compound & space group & case & method & volume [Å^3/atom] & experiment \\
\hline
Sr32RhSn16 & I4mm & - & r²SCAN & 42.1 & - \\
Rb$_{6}$SbTe$_{5}$O$_{11}$F$_{7}$ & No. 2 & - & r2SCAN+rVV10 & 19.3 & - \\
Ti$_{8}$Ru$_{13}$Ge$_{7}$ & No. 2 & - & r²SCAN & 13.9 & - \\
Cu$_{2}$V$_{2}$O$_{7}$ & No. 5 & - & r2SCAN+U+rVV10 & 13.1 & Cu2V2O7 (Fdd2): volume = 12.71 Å³/atom (diffraction) \\
Na$_{2}$ZnNiO$_{4}$ & No. 10 & - & r²SCAN & 10.0 & - \\
Ni$_{3}$SiBi$_{2}$ & No. 194 & - & r²SCAN & 18.2 & - \\
KZnSiO$_{2}$(BO$_{3}$) & No. 82 & spin polarization neglected & r²SCAN & 15.4 & - \\
CaGaSiN3 & Cc & - & r²SCAN & 12.1 & - \\